{"formula": "GaGe2S5Sb", "sg": "No. 156", "xc": "rev-vdW-DF2", "remark": "doubtful: the gap is so narrow that the bands may be inverted", "effective mass of electrons [m₀]": 0.26}
{"formula": "Hf3S8Sn", "sg": "No. 164", "case": "+3% biaxial strain in the (0001) plane", "xc": "PBE+D3(BJ)", "effective mass of electrons [m₀]": 0.61}
{"formula": "beta-N4Si3", "sg": "No. 176", "case": "-2% biaxial strain in the (10-10) plane", "xc": "GFN1-xTB (tight binding)", "effective mass of electrons [m₀]": 1.23, "lab value": "N4Si3 (amorphous): electron mass 0.5 m_e (film, approximate value)"}
{"formula": "BiClTe", "sg": "No. 186", "case": "+1.5% uniaxial strain along [0001]", "xc": "r2SCAN+SOC", "effective mass of electrons [m₀]": 0.47, "lab value": "BiClTe (P63mc): electron mass 0.2 m_e (doped, in the basal plane, Shubnikov-de Haas oscillations)"}
{"formula": "AlBiFe2O6", "sg": "No. 146", "case": "-2.4% biaxial strain in the (0001) plane, other dimensions held", "xc": "DFT-PBE", "remark": "doubtful", "effective mass of electrons [m₀]": 1.69}
{"formula": "F6InY", "sg": "No. 123", "case": "+1.5% biaxial strain in the (110) plane", "xc": "DFT-r2SCAN", "effective mass of electrons [m₀]": 0.59}
{"formula": "Ba2BiTaO6", "sg": "Pmm2", "xc": "rev-vdW-DF2", "effective mass of electrons [m₀]": 1.17}
{"formula": "GeO8Zr3", "sg": "No. 47", "xc": "rSCAN", "effective mass of electrons [m₀]": 1.01}
{"formula": "ordered Sn0.25Si0.75C", "sg": "No. 215", "xc": "mBJ+SOC", "effective mass of electrons [m₀]": 0.47}
{"formula": "smithsonite (ZnCO3)", "sg": "R-3c", "case": "+1.5% biaxial strain in the (10-10) plane", "xc": "DFT-PBEsol", "effective mass of electrons [m₀]": 0.67}
{"formula": "MgO2Sn", "sg": "No. 129", "xc": "DFT-r2SCAN", "effective mass of electrons [m₀]": 0.60}
{"formula": "TiSiC2", "sg": "P3m1", "xc": "DFT-PBE", "effective mass of electrons [m₀]": 0.92}
{"formula": "InO3Sc", "sg": "No. 9", "xc": "r2SCAN+rVV10", "effective mass of electrons [m₀]": 0.40}
{"formula": "TiSiO4", "sg": "P2", "case": "+1.5% shear strain between [100] and [001]", "xc": "DFT-PBEsol", "remark": "doubtful", "effective mass of electrons [m₀]": 5.05}
{"formula": "B2GaN2P", "sg": "No. 38", "xc": "rVV10", "effective mass of electrons [m₀]": 0.41}
{"formula": "MgO3Zn2", "sg": "No. 36", "case": "-1.5% biaxial strain in the (001) plane", "xc": "DFT-PBEsol", "remark": "doubtful: the differences between the cells may be largely numerical noise or rounding", "effective mass of electrons [m₀]": 0.23}
{"formula": "SiGe5N8", "sg": "Pm", "case": "+1.5% shear strain between [010] and [001]", "xc": "GLLB-SC", "effective mass of electrons [m₀]": 0.29}
{"formula": "YSc2InN4", "sg": "I4/mmm", "xc": "r2SCAN+D3(BJ)", "effective mass of electrons [m₀]": 0.36}
{"formula": "CdF2", "sg": "No. 180", "xc": "GLLB-SC", "effective mass of electrons [m₀]": 0.74, "lab value": "CdF2 (Fm-3m): electron mass 0.4 m_e"}
{"formula": "BrClIKPb", "sg": "No. 47", "xc": "DFT-PBEsol", "effective mass of electrons [m₀]": 0.15}
{"formula": "CaPbZr2O6", "sg": "Pmm2", "xc": "DFT-PBEsol", "remark": "doubtful", "effective mass of electrons [m₀]": 0.90}
{"formula": "Al2CS", "sg": "P3m1", "xc": "DFT-PBE", "effective mass of electrons [m₀]": 0.38}
{"formula": "ordered Al0.4Sc0.6N", "sg": "No. 71", "xc": "DFT-PBE", "remark": "doubtful", "effective mass of electrons [m₀]": 0.35}
{"formula": "CdMgO3Zn", "sg": "No. 8", "case": "at 8 GPa", "xc": "DFT-PBEsol", "effective mass of electrons [m₀]": 0.19}